## Fe$_2$WMoO$_8$ (space group No. 3), (010) biaxial strain, ε = -1.6%
PBE results
a-axis length: 4.618 Å
cell length b: 5.813 Å
c: 4.900 Å
crystallographic density D$_x$: 6.558 g cm⁻³
average nearest-neighbor distance ⟨d$_{NN}$⟩: 1.893 Å
minimum first-shell coordination distance d$_{min}$ of O: 1.814 Å

## FeCo2Ni (space group P-6m2)
PBEsol results
unscreened plasma frequency along c: 5.011 eV
ρ$_{0λ}$ averaged over transport directions: 6.567 10⁻¹⁶ Ω m²
ρλ perpendicular to the c-axis: 6.080 10⁻¹⁶ Ω m²
ρλ along the c-axis: 7.821 10⁻¹⁶ Ω m²

## HfVO$_4$ (space group No. 65)
PBE results
a-axis length: 6.574 Å
cell length b: 6.659 Å
c: 3.121 Å
crystallographic density D$_x$: 7.134 g cm⁻³
average nearest-neighbor distance ⟨d$_{NN}$⟩: 1.971 Å
minimum first-shell coordination distance d$_{min}$ of Hf: 2.071 Å

## LiH2N (space group P42/ncm)
PBE+D3 results
ΔE (vs. I-4 phase): 19.18 meV/atom

## Ga$_2$PN (space group No. 115), ordered, space group P222
PBEsol results
theoretical electronic band gap: 0.0 eV

## TiSiC2 (space group P3m1), -1.2% biaxial strain in the (0001) plane
RPBE results
average volume per atom: 12 A^3/atom

## Ba$_2$ZrTiO$_6$ (space group No. 123)
r2SCAN results
average volume per atom: 14 A^3/atom

## ordered Ge$_{1.5}$Si$_{1.5}$N$_4$ (space group No. 6), uniaxially strained by -1% along [001]
PBEsol+D3(BJ) results
m$_h$* (harmonic average over directions): 1.159 m₀

## IrRh2 (space group P-3m1), -0.8% biaxial strain in the (0001) plane
PBE results
lattice strain Δd/d$_0$ of the (0001) planes: 0.441 %

## Ge$_2$ScGaTe$_5$ (space group No. 156)
LDA results
average volume per atom: 26 A^3/atom

## α-Ti (space group P63/mmc), +1% biaxial strain in the (0001) plane
PBE results
DOS within ~0.2 eV of E$_F$: 1.099 states/eV per atom
Fermi-surface average of v$_F$: 2.704 10⁵ m/s
strain energy: 1.906 meV/atom
mean in-plane normal stress in the tension-positive convention: 1.846 GPa

## MgSnN$_2$ (space group No. 160)
HSEsol results
theoretical minimum direct band gap: 0.665 eV
measured: MgSnN2 (alloy, Fm-3m): band gap 2.3 eV

## InGa$_2$Al$_2$Sb$_5$ (space group No. 44)
PBE results
enthalpy of formation: -0.1 eV atom⁻¹

## BaAlGa (space group P-6m2)
rSCAN results
DOS within ~0.2 eV of E$_F$: 0.600 states/eV per atom
Fermi-surface average of v$_F$: 3.402 10⁵ m/s

## Co$_3$NiSi$_8$ (space group No. 65), at 15 gigapascals
PBE results
average volume per atom: 12 A^3/atom

## Pt4S3Se5 (space group P3m1), +2.4% biaxial strain in the (0001) plane
rev-vdW-DF2 results
theoretical electronic band gap: 0.0 eV

## Si$_2$Ni (space group No. 225)
RPBE results
enthalpy of formation: -0.3 eV atom⁻¹
measured: formation enthalpy -87.7 kJ/mol (thermochemical value of Oelsen and Samson-Himmelstjerna)

## MgGeO$_2$ (space group No. 36)
LDA (VWN) results
theoretical electronic band gap: 1.8 eV

## ordered Sn$_{0.25}$Ge$_{0.75}$Se (space group No. 8)
LDA results
average volume per atom: 23 A^3/atom

## AuAg$_8$In$_2$Sb (space group No. 38), (001) biaxial strain, ε = +1.6%
PBE results
DOS within ~0.4 eV of E$_F$: 0.312 states/eV per atom
strain energy: 2.517 meV/atom
mean in-plane normal stress in the tension-positive convention: 1.376 GPa

## ordered AlSe$_{0.5}$S$_{0.5}$ (space group No. 187)
PET-MAD-S 1.6+D3(BJ) (machine-learned potential) results
c$_{44}$: 7.77 GPa
Hill-averaged Poisson ratio: 0.259

## Au$_2$CuClBr$_2$ (space group No. 156)
PBE results
enthalpy of formation: 0.0 eV atom⁻¹

## KSbO2S (space group P4mm)
PET-OMat-S (machine-learned potential) results
c$_{44}$: 25.86 GPa
Hill-averaged Poisson ratio: 0.263
longitudinal wave velocity of the polycrystalline aggregate: 5.002 km s⁻¹
polycrystalline shear wave velocity: 2.835 km s⁻¹
θ$_D$ from elastic constants: 348.6 K

## ZrAl2 (space group P6/mmm)
PBE results
theoretical electronic band gap: 0.0 eV
measured: ZrAl2 (P63/mmc): band gap 0 eV (a metal, no gap)

## YScInN$_3$ (space group No. 156), uniaxial strain ∥ [0001]: -3%, transverse dimensions constant
HSE06 results
theoretical minimum direct band gap: 3.181 eV

## WTaS$_3$Se (space group No. 156)
PBE+D3(BJ) results
crystallographic density D$_x$: 7.984 g cm⁻³
average nearest-neighbor distance ⟨d$_{NN}$⟩: 2.458 Å
a-axis length: 3.256 Å
c: 12.23 Å
mean Ta-site bond distance (CN = 6): 2.509 Å

## B1 AgF
PBEsol+D3(BJ) results
Fermi-surface average of v$_F$: 2.193 10⁵ m/s

## TiO$_2$ (space group No. 136), at the lattice parameters of GeO$_2$
PBEsol results
static dielectric constant κ: 84
measured: unstrained TiO2 (rutile, P42/mnm): static permittivity 96 (293 K, 1 kHz to 100 MHz)

## Pb$_4$GeSe$_3$Te$_2$ (space group No. 8)
PBE results
mean Ge-site bond distance (CN = 6): 3.029 Å

## Ga4Al2Sb2PN3 (space group Pm), +0.8% uniaxial strain along [001]
PBEsol results
average volume per atom: 18 A^3/atom

## HfSSe, 2D slab
PBEsol results
VBM depth below vacuum: 5.7 eV

## HfCl4 (space group P2/c)
PET-MAD-S 1.6+D3(BJ) (machine-learned potential) results
average volume per atom: 27 A^3/atom
measured: volume 27.35 Å³/atom (diffraction)